rhombohedral Hf2 Pt1 V3 in R-3m, #166; WC (remark: doubtful: it includes the strain energy of another functional's geometry); ΔH_f: -0.5 eV/atom
monoclinic Cs3 Pd2 Rb1 Se4 in C2, #5; PET-OMAD-S+D3(BJ) (machine-learned potential); K_0: 34 GPa
tetragonal Nb2 Rh1 in I4/mcm, #140; PET-OMat-S (machine-learned potential) (remark: without LO-TO splitting); highest optical phonon frequency at Γ: 294 1/cm
tetragonal Li1 Rb1 Se2 Zn1 in I-4m2, #119; GGA-PBEsol; K_0: 28 GPa
monoclinic Al3 Bi2 Ga1 P2 in C2, #5; GGA-PBEsol; K_0: 61 GPa
Rh4Bi4Se3S in R3, -0.8% uniaxial strain along [11-20]; GGA-PBEsol; strain energy: 0.598 meV atom⁻¹; uniaxial stress σ (positive in tension): -1.181 GPa
YFeOSe2 in C2/m; HISS (remark: doubtful: the cell isn't fully relaxed); net magnetic moment μ: 0.4 Bohr magnetons per atom
orthorhombic Al1 As1 Ga1 Sb1 in Pmc21, #26, +0.5% biaxial strain in the (100) plane; HSE; lowest zone-centre optic mode frequency (negative when imaginary): 54.74 1/cm
cubic Mg1 S4 Zn3 in P-43m, #215, -4.5% biaxial strain in the (001) plane; r²SCAN; V/N: 19 A^3/atom
tetragonal Al2 Ga1 In1 N4 in I-4, #82, +3% biaxial strain in the (001) plane; vdW-DF-cx; computed smallest direct gap: 1.991 eV
monoclinic Br2 Ca4 P1 Sb1 in P2/m, #10; GGA-PBEsol; computed VBM–CBM gap: 0.8 eV
SrCo2In2 in I4/mmm; HSE; ΔH_f: 0.3 eV/atom
trigonal S1 Te1 W1 in P-3m1, #164; r2SCAN+rVV10; computed VBM–CBM gap: 0.5 eV
hexagonal GaTe in P63/mmc, #194, +2.4% uniaxial strain along [1-100], other dimensions held; rVV10 (remark: without LO-TO splitting); highest optical phonon frequency at Γ: 260 1/cm; vs observed: GaTe (P63/mmc): highest zone-centre phonon = 287 cm⁻¹ (by Raman spectroscopy, on a film)
Li2TaNbO6 in Amm2; GGA-PBEsol (remark: doubtful); electron band mass: 2.57 m_e
cubic Fe2 Ge1 Sn1 in Fm-3m, #225; PBEsol+DMFT; computed VBM–CBM gap: 0.0 eV
tetragonal Co1 Ta2 in I4/mcm, #140, -1% biaxial strain in the (110) plane; EAM (force field) (remark: without LO-TO splitting); highest optical phonon frequency at Γ: 315 1/cm
cubic Mg1 O1 Y3 in Pm-3m, #221, on the lattice of MgSc3O; HSE (remark: without LO-TO splitting); highest optical phonon frequency at Γ: 551 1/cm
cubic Al1 Cu1 Hf1 Zn1 in F-43m, #216; HISS (remark: doubtful); average DOS within approximately ±0.2 eV of the Fermi level: 0.261 states/eV per atom; Fermi-surface average of v_F: 6.671 10⁵ m/s
orthorhombic Ca3 Ge1 O1 in Imma, #74, +2.25% biaxial strain in the (001) plane; HSE03; computed smallest direct gap: 0.456 eV; vs observed: Ca3 Ge1 O1 (Imma): optical gap = 0.8 eV (from a Tauc plot for a direct gap, at room temperature, by diffuse reflectance, on a pressed powder)
SrMg2Sb2O8 in R-3, on the lattice of SrMg2P2O8; r²SCAN; computed smallest direct gap: 3.154 eV
YPd2Al in P63/mmc, +1.12% shear strain between [11-20] and [1-100]; vdW-DF-cx; average DOS within approximately ±0.2 eV of the Fermi level: 0.548 states/eV per atom; strain energy: 0.273 meV atom⁻¹; τ_shear: 0.424 GPa
rhombohedral Al4 In1 P5 in R3m, #160, at 3 GPa; GGA-PBEsol; V/N: 21 A^3/atom
AgSO4 in P-1, -1.5% biaxial strain in the (010) plane; AM05; average DOS within approximately ±0.4 eV of the Fermi level: 0.321 states/eV per atom